When GeIrRu₃Si₂Zr₂ (Amm2, orthorhombic) is calculated with DFT-r2SCAN, the cell volume per atom is 15.2 Å³/atom. We ran PET-OMAD-S (machine-learned potential) on NaLiZnTe2 (I-4m2) and found that its cell volume per atom is 25.7 Å³/atom. We ran DFT-HSE06 on CdHgZn2S4 (Pm) and found that its cell volume per atom is 22.6 Å³/atom. When CoGaNiTa (P4/nmm, tetragonal) is calculated with PET-OMat-S (machine-learned potential), the cell volume per atom is 13.3 Å³/atom. We ran DFT-HSE06 on BiGaMg₂O₆ (R3, rhombohedral) and found that its cell volume per atom is 10.9 Å³/atom. We ran DFT-r2SCAN on Cd3CaO4 (Cmmm) and found that its cell volume per atom is 13.3 Å³/atom. When unstrained Nb3Pt (Pm-3n) is measured, the volume is 17.16 Å³/atom (diffraction). When A15 Nb₃Pt (Pm3̄n, cubic) ((110) in-plane biaxial strain of -2%) is calculated with HSE12s, the cell volume per atom is 16.7 Å³/atom. When KLiTlP (R3m) is calculated with PBEsol+D3(BJ), the cell volume per atom is 24.6 Å³/atom. We ran rVV10 on Ge6H12N3OP (R3m) and found that its cell volume per atom is 13.3 Å³/atom. We ran DFT-HSE06 on Pd₄SnU (F4̄3m, cubic) (remark: doubtful) and found that its cell volume per atom is 18.1 Å³/atom. When Co₄Fe₄HfIn₄Zr₃ (P4̄3m, cubic) is calculated with MACE-MPA-0 (machine-learned potential), the cell volume per atom is 15.8 Å³/atom. In experiments on C8H4Cl2N2 (C2/c) at ambient pressure, the volume is 12.25 Å³/atom (120 K, diffraction). When C8H4Cl2N2 (C2/c) (at 4 GPa) is calculated with rVV10, the cell volume per atom is 10.1 Å³/atom. When CdPb₄Te₅ (I4/mmm, tetragonal) is calculated with DFT-HSE06, the cell volume per atom is 33.4 Å³/atom. We ran DFT-HSE06 on LiZrPtGa (F-43m) and found that its cell volume per atom is 15.6 Å³/atom. When Cr3Pt4 (I4/mmm) is calculated with PET-OMat-S (machine-learned potential), the cell volume per atom is 14.0 Å³/atom. When TiSn2S6 (P-31m) is calculated with vdW-DF, the cell volume per atom is 24.4 Å³/atom.